Calculated properties

| formula | symmetry | system | method | remark | result | experiment |
|---|---|---|---|---|---|---|
| AlP | P63/mmc | at 3 GPa | PBE0 | - | computed band gap 0.00 eV | AlP (F-43m) at ambient pressure: band gap 2.5 eV (0 K) |
| ThGa12 | Fm-3m | - | DFT (r2SCAN) | - | electronic density of states near the Fermi level (within about 0.4 eV) 0.335 states/eV per atom | - |
| Al5CuMoW | P4/mmm | under +1.5% shear between [110] and [001] | EAM (force field) | - | strain energy per atom 0.506 meV/atom; shear stress 0.671 GPa | - |
| Si3C2Ge | P3m1 | - | MACE-MPA-0 (machine-learned potential) | - | atomic volume 13.4 Å^3/atom | - |
| lime (CaO) | - | (001) in-plane biaxial strain of +1% | hybrid DFT (HSE06) | - | computed band gap 5.28 eV | unstrained CaO (Fm-3m): band gap 7.0 eV |
| LaBiRu2O6 | R32 | at 7.5 GPa | DFT (PBE) | - | magnetization M 0.20 Bohr magnetons per atom | - |
| PtHgIn | P3m1 | -2.4% biaxial strain in the (0001) plane | DFT (r2SCAN) | - | electronic density of states near the Fermi level (within about 0.2 eV) 0.377 states/eV per atom; direction-averaged in-plane stress σip (positive for tension) -2.733 GPa | - |
| AsCuS2 | P3m1 | - | WC | - | lowest zone-centre optic mode frequency (negative when imaginary) 56.64 cm⁻¹ | - |
| NbHfCN | P4/mmm | - | SevenNet-l3i5 (machine-learned potential) | - | heat of formation -1.16 eV atom⁻¹ | - |
| YScAlN3 | I4mm | at 12 GPa | CHGNet 0.3.0+D3(BJ) (machine-learned potential) | - | atomic volume 11.0 Å^3/atom | - |
| Pt2IrTe6 | C2/m | - | WC | - | electronic density of states near the Fermi level (within about 0.2 eV) 0.234 states/eV per atom | - |
| TaTiGe2Si2 | F222 | uniaxially strained by -2.25% along [100], zero transverse strain | r2SCAN+rVV10 | - | electronic density of states near the Fermi level (within about 0.2 eV) 0.256 states/eV per atom | - |
| MnCoF4 | Cmm2 | +0.8% uniaxial strain along [010] | DFT (PBE) | - | atomic volume 12.8 Å^3/atom | - |
| SnPbAu2S5 | P3m1 | - | rev-vdW-DF2 | - | heat of formation -0.21 eV atom⁻¹ | - |
| Ta2SnMnO8 | C2/m | - | DFT (PBEsol) | doubtful | direction-averaged hole mass mh (harmonic mean) 2.947 mₑ | - |
| Ta2ZnO6 | C2/m | - | CHGNet 0.3.0+D3(BJ) (machine-learned potential) | - | atomic volume 12.3 Å^3/atom | Ta2ZnO6 (Pbcn): volume 11.32 Å³/atom (diffraction) |